Computed values

| crystal | symmetry | system | experiment | theory | result |
|---|---|---|---|---|---|
| HfVB<sub>2</sub> | Pmn2<sub>1</sub> | (100) face, t<sub>film</sub> = 9.2 Å | - | PET-OMat-S (machine-learned potential) | surface formation energy 2.93 J/m2 |
| PtS<sub>2</sub> | P-3m1 | free-standing 2D crystal, number of layers: 2 | - | LDA | cleavage energy E<sub>cl</sub> 0.35 J/m2 |
| WSeS | C2/m | free-standing 2D crystal, number of layers: 4 | WSeS (alloy, P63/mmc): optical gap = 1.77 eV (1 layer, micro-photoluminescence peak) | HSE06@PBE | calculated E<sub>g</sub> (direct) 1.962 eV |
| Cu<sub>3</sub>TaSe<sub>4</sub> | P-43m | - | - | PBEsol | static relative permittivity 7.7 |
| B1 AgCl | - | (001) face, t<sub>film</sub> = 10.9 Å | bulk AgCl (face-centred cubic, Fm-3m): band gap = 3.3 eV | r2SCAN | calculated electronic band gap 1.60 eV |
| TiGe<sub>3</sub>N<sub>4</sub>O<sub>2</sub> | P1 | - | - | MACE-MPA-0 (machine-learned potential) | V/N 14.7 Å^3/atom |
| Bi4PO4Cl | C2/m | (010) surface, 3.9 Å film | - | PBE | surface formation energy 0.36 J/m2 |
| YScAlInN<sub>4</sub> | Pmm2 | - | - | WC | m<sub>h</sub>* (harmonic average over directions) 0.619 m0 |
| Cd<sub>3</sub>S<sub>2</sub>Se | Cm | point defect Te<sub>Se</sub> (site 1 of 2), 1 out of 6 | - | PBEsol | unit-cell parameter a 15.49 Å; b-axis length 4.196 Å; unit cell dimension c 9.983 Å; avg. dopant–NN distance (4 neighbors) 2.755 Å; volumetric strain based on volume per atom 1.121 % |
| WGe<sub>2</sub> | I4/mmm | (110) face, t<sub>film</sub> = 11.7 Å | - | PBE | DOS near E<sub>F</sub> (about ±0.2 eV) 0.610 states/eV per atom |
| Ta<sub>3</sub>Ge<sub>5</sub>Si | C2 | (001) face, t<sub>film</sub> = 13.5 Å | - | PBE | average nearest-neighbor distance 2.594 Å; film thickness (nucleus to nucleus) 12.14 Å; min. internuclear distance 2.534 Å |
| TaSn2GeO8 | I-42m | - | - | MACE-MPA-0 (machine-learned potential) | ω<sub>max</sub>(Γ) of the simulation cell 660.2 cm^-1 |
| MgSiAs<sub>2</sub> | - | (11-20) slab, around 10 Å in thickness, indices relative to the ordered structure's axes, outermost As exchanged for P | - | PBEsol | average nearest-neighbor distance 2.339 Å; vertical height h between the lowest and highest atoms 8.850 Å; minimum distance d<sub>min</sub> from a substitution site to any atom in the rest of the slab 2.115 Å |
| RbLiS | P4/nmm | (100) face, t<sub>film</sub> = 13.1 Å | - | PBEsol | ionization potential (IP) 3.85 eV |
| hexagonal Li3P | P63/mmc | (10-10) surface, 10.9 Å film | - | PBEsol | ionization potential (IP) 3.81 eV |
| FeCoB<sub>2</sub> | - | (010) slab, around 8 Å in thickness, indices relative to the ordered structure's axes, outermost Fe exchanged for Ni | - | PBEsol | vacuum work function 5.15 eV |